DFT results

With HSE, we obtain for rubidium hydrosulfide (RbHS) (P2₁/m, monoclinic) a volume per atom of 27.2 Å^3/atom. Calculations on CsAlSbI7 (Cm) with r²SCAN+rVV10 yield a volume per atom of 43.4 Å^3/atom. With r²SCAN+rVV10, we obtain for Sn₂SeI₂ (P-3m1, trigonal) a volume per atom of 34.8 Å^3/atom. With r²SCAN, we obtain for Al4Sb2O9 (Pbam) a volume per atom of 11.7 Å^3/atom. Calculations on W₂Os₂Al₁₁ (P-1, triclinic) with r²SCAN yield a volume per atom of 15.3 Å^3/atom. Calculations on Hg₃V₂O₈ (P2₁/c, monoclinic) with r²SCAN+rVV10 yield a volume per atom of 15.1 Å^3/atom. Calculations on PdSbPo (P2₁3, cubic) with r²SCAN+rVV10 yield a volume per atom of 24.9 Å^3/atom. With r²SCAN+D4, we obtain for zirconium nitride chloride (ZrNCl) (P4/nmm, tetragonal) a volume per atom of 17.2 Å^3/atom. Experiment gives ZrNCl (R-3m) a volume of 17.29 Å³/atom (diffraction). Calculations on RbCu2S2 (Pnnm) with rev-vdW-DF2 yield a volume per atom of 24.9 Å^3/atom. With r²SCAN+rVV10, we obtain for titanium dioxide(H) a volume per atom of 12.7 Å^3/atom. In the lab, TiO2 (P42/mnm) shows a volume of 10.39 Å³/atom (diffraction). Calculations on antiperovskite Mn₃RhN with r²SCAN yield a volume per atom of 12.1 Å^3/atom. Measurements on Mn3RhN (Pm-3m) find a volume of 12.19 Å³/atom (diffraction). Calculations on Ba3W6P7 (Amm2) with r²SCAN yield a volume per atom of 24.4 Å^3/atom. Calculations on Rb₂PbGeBr₆ (Pc, monoclinic) with r²SCAN yield a volume per atom of 35.5 Å^3/atom. With r²SCAN, we obtain for BaB₂C₂ (I4/mcm, tetragonal) a volume per atom of 13.3 Å^3/atom. Calculations on Rh₂H (P-4m2, tetragonal) with GGA-PBEsol yield a volume per atom of 10.2 Å^3/atom. With GGA-PBEsol, we obtain for Ca₄Cu₃IrN₄ (Cmmm, orthorhombic) a volume per atom of 15.2 Å^3/atom. With r²SCAN, we obtain for Li12Zn3Al3Sn2 (R3m) a volume per atom of 15.9 Å^3/atom. Calculations on Cs3Bi2Br9 (P-3m1) with HSE06+D3 yield a volume per atom of 37.2 Å^3/atom. When it is measured, the volume is 38.79 Å³/atom (diffraction). Calculations on tantalum dihydride (TaH₂) (Pnma, orthorhombic) with r²SCAN yield a volume per atom of 7.6 Å^3/atom. With r²SCAN, we obtain for monoclinic niobium oxyphosphate (P2₁/c, monoclinic) a volume per atom of 14.3 Å^3/atom. In the lab, NbO(PO4) (P21/c) shows a volume of 14.10 Å³/atom (diffraction). Calculations on Sc2RhIr (Fm-3m) with GGA-PBEsol yield a volume per atom of 16.2 Å^3/atom. With r²SCAN, we obtain for scandium oxybromide (ScOBr) (P4/nmm, tetragonal) a volume per atom of 18.8 Å^3/atom. As measured, ScOBr (Pmmn) has a volume of 20.36 Å³/atom (293 K, diffraction). Calculations on ordered Mg₀.₅Hg₀.₅Br₂ (R-3m, rhombohedral) with optB86b-vdW yield a volume per atom of 28.3 Å^3/atom. With r²SCAN+rVV10, we obtain for LaOsI (P-3m1, trigonal) a volume per atom of 31.6 Å^3/atom. With r²SCAN, we obtain for MgRuB₂ (Pnma, orthorhombic) a volume per atom of 10.9 Å^3/atom. With r²SCAN+D4, we obtain for Bi₂Ge₃Te₆ (R3m, rhombohedral) a volume per atom of 31.0 Å^3/atom. In experiments on it, the volume is 28.37 Å³/atom (diffraction). Calculations on CaPdN (P4/mmm, tetragonal) with r²SCAN+rVV10 yield a volume per atom of 16.1 Å^3/atom. Calculations on alpha-PbO2-type GeO2 (Pbcn) with r²SCAN yield a volume per atom of 9.1 Å^3/atom. In the lab, GeO2 (P42/mnm) shows a volume of 9.26 Å³/atom (diffraction). With GGA-PBEsol, we obtain for ZrAlSb (Pnma, orthorhombic) a volume per atom of 20.7 Å^3/atom. Calculations on Ca₂PdH₄ (I4/mmm, tetragonal) with r²SCAN+rVV10 yield a volume per atom of 12.2 Å^3/atom. Calculations on orthorhombic perovskite HoTiO₃ with r²SCAN yield a volume per atom of 11.3 Å^3/atom. With r²SCAN+U, we obtain for Li₃MnOF₃ (Pmmn, orthorhombic) a volume per atom of 10.3 Å^3/atom.